DFT results

According to rev-vdW-DF2, a free-standing 2D crystal of monoclinic Sn$_{2}$GeSe$_{6}$ [C2/m] (2 ML) has a valence band maximum below the vacuum level of 6.0 eV.

At the DFT (PBEsol) level, tetragonal Mg$_{4}$ZrAg$_{5}$ [P4/mmm] shows a density of states within about 0.2 eV of the Fermi energy of 0.458 states/eV per atom.

According to DFT (PBEsol), orthorhombic Sr$_{2}$Zn$_{3}$O$_{5}$ [Immm] (remark: without LO-TO splitting) has a highest-frequency Γ mode without LO–TO splitting of 601 cm⁻¹.

At the r2SCAN meta-GGA level, tetragonal Y$_{2}$Pt$_{3}$AuAl$_{4}$ [P$\bar{4}$m2] shows a lattice parameter a of 4.229 Å and a c of 10.40 Å.

At the r2SCAN meta-GGA level, an O$_{i}$[0] center in tetragonal YAl$_{6}$ [P4/nbm] (supercell size: 28 atoms, chemical potential limit: Al-rich) shows a formation enthalpy of -3.6 eV.

According to DD-RSH-CAM, monoclinic Au$_{4}$In$_{4}$TeSe$_{7}$ [Pm] has a computed energy band gap of 2.4 eV.

According to SevenNet-l3i5+D3(BJ) (machine-learned potential), the (110) cubic BaSrPt surface [F$\bar{4}$3m] (5.3 Å thick film) has a surface energy γ of 0.4 J/m2.

At the DFT (PBEsol) level, KInTe2 [I4/mcm] shows a V/N of 33 Å³/atom. As measured, it has a volume of 33.78 Å³/atom (296 K, diffraction).

According to r2SCAN+rVV10, Sr2MnO3F [P4/nmm] (remark: not the ground state) has a density of states within about 0.4 eV of the Fermi energy of 0.135 states/eV per atom, a spin polarization P close to the Fermi level of 100 % and a largest atomic spin magnetic moment of 3.371 μ_B.

At the HSE06 hybrid DFT level, a Bi$_{Ti}$ center in LiNbO3-type magnesium metatitanate (site fraction 1/8) (remark: doubtful: it includes the strain energy of another functional's geometry) shows a substitutional energy of 8.3 eV.

According to HSE06 hybrid DFT, the (110) tetragonal Mg$_{4}$ScRh$_{5}$ surface [P4/mmm] (4.4 Å thick film) has a computed energy band gap of 0.0 eV.

According to r2SCAN meta-GGA, the (100) surface of Mg5Sc3 [I4/mmm] (5.0 Å film) has a density of states within about 0.2 eV of the Fermi energy of 1.029 states/eV per atom.